{"compound": "2H-ScCuO2", "space_group": "P63/mmc, hexagonal", "method": "GGA-PBEsol", "V/N [A^3/atom]": 12.6, "experiment": "volume = 12.77 Å³/atom (100 K, diffraction)"}